{"formula": "Na₂PtH₆", "sg": "Fm3̄m", "xc": "r2SCAN meta-GGA", "cell length a [angstrom]": 7.248, "calculated density [g/cm3]": 4.310, "mean nearest-neighbour distance [angstrom]": 1.845, "shortest interatomic distance [angstrom]": 1.638, "expt.": "a = 7.34 Å"}
{"formula": "GaAl₃N₄(112̄0)", "sg": "P3m1", "case": "4.7 Å film", "xc": "PBE+D3", "remark": "doubtful: it includes the strain energy of another functional's geometry", "surface formation energy [J m⁻²]": 2.46}
{"formula": "K₂PdBr₃Cl", "sg": "Amm2", "xc": "DFT (PBEsol)", "remark": "doubtful", "static dielectric constant ε0": 5.6}
{"formula": "CsTlTiF₆", "sg": "P3m1", "xc": "DFT (PBE)", "remark": "doubtful: the cell and its end members may not have kept one structure", "ΔE_mix vs. P3̄m1 Tl₂TiF₆ and P3̄m1 Cs₂TiF₆ [meV/atom]": -2.403}
{"formula": "Cu2SeBr", "sg": "R3m", "xc": "MACE-MPA-0 (machine-learned potential)", "lowest q = 0 optical phonon frequency ν_opt (minus sign if imaginary) [cm-1]": 46.01}
{"formula": "GaAlO₃(0001)", "sg": "R3̄", "case": "13.4 Å film", "xc": "PBE+D3", "theoretical min. direct gap [eV]": 3.486, "expt.": "GaAlO3 (alloy, R-3c): band gap = 6.45 eV (film, XPS energy-loss onset)"}
{"formula": "Nb₃CN₂", "sg": "Amm2", "xc": "DFT (PBE)", "cell length a [angstrom]": 2.929, "length of lattice vector b [angstrom]": 9.228, "unit-cell parameter c [angstrom]": 5.229, "calculated density [g/cm3]": 7.490, "mean nearest-neighbour distance [angstrom]": 2.098, "mean bond length at the Nb site for 3-fold coordination [angstrom]": 2.145}
{"formula": "Zn4S3Se", "sg": "P3m1", "case": "neutral S vacancy (site 2 of 3), 32-atom cell, from the pure elements", "xc": "DFT (PBEsol)", "E_form [eV]": 3.81}
{"formula": "Ca₃Ag₃AsP₂", "sg": "P3", "case": "neutral missing phosphorus atom (V_P) (next to 3 Ag and 6 Ca), 27-atom cell", "xc": "DFT (PBE)", "theoretical occupied-unoccupied gap [eV]": 0.000}
{"formula": "C40 NbSi₂(0001)", "sg": "P6₂22", "case": "6.6 Å film", "xc": "DFT (PBE)", "remark": "doubtful: it includes the strain energy of another functional's geometry", "surface formation energy [J m⁻²]": 2.29}
{"formula": "BiYO₃(112̄0)", "sg": "P3m1", "case": "7.5 Å film", "xc": "DFT (PBE)", "E_vac − E_VBM [eV]": 4.36}
{"formula": "CuAu-ordered GaAlN₂", "case": "oxygen-for-nitrogen substitution (O_N), 1 in 16", "xc": "DFT (PBE)", "cell length a [angstrom]": 3.178, "unit-cell parameter c [angstrom]": 4.485, "avg. dopant–NN distance (4 neighbors) [angstrom]": 2.015, "ΔV/V (per-atom volumes) [%]": 1.101}